DFT results

NiBaC<sub>2</sub> in No. 123
functional: r2SCAN+rVV10
G: 24 GPa
Young's modulus of elasticity: 65 GPa

BaMg2AgIn in I4mm
functional: r2SCAN
density: 4.77 g/cc
formation energy with respect to competing phases: 39 meV atom⁻¹
atomisation energy per atom: 2.43 eV atom⁻¹
density of states at the Fermi level: 0.87 per eV per atom

Zn<sub>2</sub>CuCsSe<sub>3</sub> in No. 40
functional: r2SCAN+rVV10
volume: 24.3 A^3/atom

TiThO<sub>4</sub> in No. 141
functional: G₀W₀@r2SCAN
calculated E<sub>g</sub>,dir − E<sub>g</sub> (G0W0, no excitonic effects): 0.24 eV

LiZnN in I-4
functional: r2SCAN
volume: 9.8 A^3/atom
measured: LiZnN (F-43m): volume = 9.67 Å³/atom (diffraction)

BeTe in No. 223
functional: r2SCAN
volume: 28.4 A^3/atom

Al<sub>3</sub>BiYSe<sub>5</sub> in No. 162
functional: r2SCAN+rVV10
first-step mass loss due to Se release: 35.7 %

UAsS in No. 129
functional: PBEsol
remark: the magnetic order is undecided
largest local moment: 1.87 Bohr magnetons
saturation magnetic polarisation J<sub>s</sub>: 0.46 T
magnitude of the spin polarization at the Fermi level: 82 %
energy advantage of parallel spin alignment over the best alternative arrangement: 2 meV per magnetic atom
measured: ordered moment = 1.14 μB (for U, neutron diffraction), saturation moment per atom = 0.39 μB (4.2 K, spontaneous moment from easy-axis magnetisation)

TlRu(SO4)2 in R-3
functional: r2SCAN
remark: the magnetic order is undecided
magnetic moment per atom: 0.00 μ_B/atom

Cu<sub>3</sub>Ba<sub>2</sub>O<sub>4</sub>Br<sub>2</sub> in No. 139, compare: mixture
functional: LDA
volume V calculated within the local density approximation (LDA): 19.28 A^3/atom
LDA-calculated formation enthalpy ΔH<sub>f</sub> at 0 K: -1.610 eV atom⁻¹
LDA max. site moment: 0.34 Bohr magnetons
measured: volume = 20.31 Å³/atom (diffraction)

Ti<sub>6</sub>CSb<sub>2</sub>N in No. 225
functional: PBE
G: 23 GPa
Young's modulus of elasticity: 66 GPa

InNaK<sub>2</sub>P<sub>2</sub> in No. 72
functional: r2SCAN
magnetic moment per atom: 0.00 μ_B/atom

1T-MnSe<sub>2</sub>
functional: r2SCAN
volume: 22.2 A^3/atom
measured: MnSe2 (Pa-3): volume = 22.02 Å³/atom (diffraction)

GaTlRb<sub>2</sub>Te<sub>4</sub> in No. 121
functional: HSE06 with spin-orbit coupling
ΔE<sub>g</sub> (smallest vertical gap minus band gap, HSE06 with SOC): 0.56 eV
HSE06 band gap reduction due to spin-orbit coupling: 0.25 eV

NpCdF<sub>6</sub> in No. 11
functional: r2SCAN
remark: the magnetic order is undecided
largest local moment: 2.58 Bohr magnetons
saturation magnetic polarisation J<sub>s</sub>: 0.00 T
energy advantage of parallel spin alignment over the best alternative arrangement: 0.0 meV per magnetic atom

Mn<sub>3</sub>Co<sub>2</sub>NaO<sub>8</sub> in No. 12
functional: r2SCAN
volume: 10.3 A^3/atom

PbFCl-type PbIF
functional: r2SCAN+rVV10
ΔH<sub>f</sub>: -1.69 eV atom⁻¹

RuBrCl7 in C2
functional: r2SCAN+rVV10
ΔH<sub>f</sub>: -0.46 eV atom⁻¹

TcWNa<sub>2</sub>O<sub>6</sub> in No. 14
functional: r2SCAN+rVV10
volume: 11.1 A^3/atom

LiGeBO<sub>3</sub> in No. 147
functional: HSE06
magnetic moment per atom: 0.00 μ_B/atom

P<sub>4</sub>H<sub>16</sub>N<sub>4</sub> in No. 82
functional: r2SCAN+D4
density: 1.20 g/cc
formation energy with respect to competing phases: 50 meV atom⁻¹

Mg<sub>3</sub>SbN in No. 194
functional: r2SCAN
density: 3.88 g/cc
formation energy with respect to competing phases: 161 meV atom⁻¹
atomisation energy per atom: 3.09 eV atom⁻¹
density of states at the Fermi level: 0.12 per eV per atom

Ru<sub>2</sub>Rb<sub>3</sub>O<sub>8</sub> in No. 166, double counting: following, kelvin: 600
functional: PBEsol+DMFT at 600 K
minimum of the magnetic-ion character at the VBM and at the CBM (DMFT, 0 if gapless or if the gap is set by a wide band): 0.0 %

Rb<sub>3</sub>OCl in No. 167
functional: r2SCAN
ΔH<sub>f</sub>: -1.50 eV atom⁻¹